DFT results

Compound  Symmetry  System  Functional  Result  expt.
Fe1 Pd3  Pmmn, no. 59  spins up-down-up-down  DFT (LDA)  maximum atom-resolved spin moment 3.216 Bohr magnetons; ΔE vs. the FM-start solution 153.0 meV per Fe atom  Fe1 Pd3 (ordered AuCu3 type, Pm-3m): ordered moment = 2.73 μB (for Fe)
1T-TiTe2  P-3m1, no. 164  -0.5% uniaxial strain along [11-20]  PBEsol+DMFT  calculated band gap E_g 0.00 eV  unstrained TiTe2 (P-3m1): band gap = 0 eV (metallic, no gap)